At the DFT (r2SCAN) level, BeB2O4 (space group I-42d) shows an average volume per atom of 6.5 Å³ per atom.

At the DFT (r2SCAN) level, HfHO (space group P4/nmm) shows an average volume per atom of 9.0 Å³ per atom.

According to r²SCAN+rVV10, KTaWN4 (space group I-4) has an average volume per atom of 20.1 Å³ per atom.

According to hybrid DFT (HSE06), KLiS2O7 (space group C2) has a net magnetization of 0.00 μ_B/atom.

At the DFT (r2SCAN) level, LiYZrO4 (space group Pca21) shows a calculated minimum vertical gap between the valence and conduction bands of 4.61 eV.

According to DFT (PBE), HgIn2Te4 (space group I-42m) has an average volume per atom of 37.2 Å³ per atom. When HgIn2Te4 (I-4) is measured, the volume is 33.81 Å³/atom (diffraction).

According to DFT (r2SCAN), Ba2Ir3B2 (space group R-3m) (nonmagnetic calculation) has a formation energy from the elements of -0.36 eV per atom.

At the DFT (PBE) level, MoNiP (space group Pnma) shows an average volume per atom of 12.4 Å³ per atom. Measurements on MoNiP (P-62m) find a volume of 12.24 Å³/atom (diffraction).